We ran HSE06 hybrid DFT on LaInSi2 (P-3m1) and found that its atomic volume is 23.6 Å3/atom.
We ran LDA (VWN) on FePt2In (P4/mmm) (remark: not the ground state) and found that its magnetic moment per atom is 0.82 μB/atom.
We ran HSEsol on 3R-TaSe2 (strained +4.5% in shear between [1-100] and [11-20]) and found that its DOS near EF (about ±0.2 eV) is 0.618 states/eV per atom and its average electron speed at the Fermi level is 3.410 10⁵ m/s.
When AlN (Fm-3m) (15 GPa) is calculated with PET-OMat-S (machine-learned potential), the atomic volume is 8.0 Å3/atom. As measured, AlN (P63mc) at ambient pressure has a volume of 10.43 Å³/atom (diffraction).
When Nb2AlC (R-3m) (biaxially strained by +3% in the (0001) plane) is calculated with HSE06 hybrid DFT, the DOS near EF (about ±0.2 eV) is 0.377 states/eV per atom, the average electron speed at the Fermi level is 5.638 10⁵ m/s, the strain energy Es is 24.44 meV/atom and the average in-plane normal stress (+ tensile, − compressive) is 8.958 GPa.
When Rb2SeBr4 (I4/mmm) ((110)-plane biaxial strain: +2%, cell clamped out of plane) is calculated with r2SCAN meta-GGA, the strain energy Es is 2.187 meV/atom and the average in-plane normal stress (+ tensile, − compressive) is 0.431 GPa.
We ran revTPSS on γ′-Ni3Al (Pm-3m) (+2% uniaxial strain along [001]) and found that its magnetic moment per atom is 0.20 μB/atom. Experimentally, unstrained Ni3Al (Pm-3m) has a saturation moment per atom of 0.0563 μB (magnetization measurement).
We ran PET-OMat-S (machine-learned potential) on GaAl2BP4 (R3m) (biaxially strained by -2.4% in the (0001) plane) and found that its strain energy Es is 12.82 meV/atom and its average in-plane normal stress (+ tensile, − compressive) is -4.754 GPa.
When Zn4Hf3SnO12 (P-1) is calculated with r2SCAN meta-GGA, the atomic volume is 11.2 Å3/atom.
We ran r2SCAN meta-GGA on MoN (P63/mmc) (-0.75% uniaxial strain along [0001]) and found that its unit-cell edge length a is 2.851 Å, its cell parameter along the c axis is 11.31 Å, its mass density is 9.177 g/cm³, its average distance from each atom to its closest neighbor is 2.152 Å, its minimum distance from Mo to its nearest neighbors is 2.135 Å and its longest Mo bond length in the first coordination shell is 2.205 Å. In the lab, unstrained MoN (hexagonal) shows a density of 9.2 g/cm³ (298 K).
When K4GaBr5 (I4) (biaxially strained by +3% in the (001) plane) is calculated with HSE06 hybrid DFT, the calculated band gap is 4.45 eV.
We ran GGA-PBEsol on GaAl2P3 (Imm2) (+2% uniaxial strain along [100]) and found that its strain energy Es is 3.089 meV/atom and its uniaxial normal stress (compression negative) is 2.454 GPa.
When CsCuCdTe2 (Cmme) is calculated with GGA-PBEsol, the ε(0) is 11.6.
We ran MS0 on FrRuF6 (R-3m) and found that its maximum local spin moment is 2.177 μ_B.
When ordered Sn0.5Ge0.25Si0.25O2 (Cmm2) is calculated with PET-OMAD-S (machine-learned potential), the bulk modulus B is 213 GPa.
We ran GGA-PBEsol on Ti2W3 (R-3m) and found that its DOS near EF (about ±0.2 eV) is 1.131 states/eV per atom, its isotropically averaged Drude plasma energy is 5.035 eV, its ωp (basal plane) is 5.000 eV, its Drude ħω_p (c-axis component) is 5.106 eV, its product of resistivity and electron mean free path, averaged over directions is 7.769 10⁻¹⁶ Ω m² and its product of resistivity and electron mean free path in the ab plane is 7.811 10⁻¹⁶ Ω m².
When Ti5Pt3 (Im-3m) is calculated with r2SCAN meta-GGA, the ΔHf is -0.77 eV/atom.
We ran B3PW91 on MgTiN2 (R-3m) (1.5 GPa) and found that its calculated band gap is 1.72 eV.
When SrCu4P2 (R-3m) is calculated with GGA-PBEsol, the min. optical phonon freq. at Γ (imag. as negative) is 83.90 cm⁻¹.
We ran r²SCAN+rVV10 on MnGa2S4 (P-3m1) (remark: not the ground state; without LO-TO splitting) and found that its top zone-centre optical mode is 458 cm⁻¹.
We ran GGA-PBEsol on TiNbVBi (I4/mmm) (+0.5% biaxial strain in the (100) plane) and found that its min. optical phonon freq. at Γ (imag. as negative) is 72.58 cm⁻¹.
We ran MN15-L on Y2Co2Te (P-6m2) and found that its magnetic moment per atom is 0.48 μB/atom.
When Ta2NbRu6Pt3 (C2/m) (at 8 GPa) is calculated with TM, the DOS near EF (about ±0.4 eV) is 0.686 states/eV per atom.
When MgMnCu4Si2S8 (Pm) is calculated with TASK, the hole effective mass (harmonic mean over directions) is 1.022 m0 and the maximum local spin moment is 4.430 μ_B.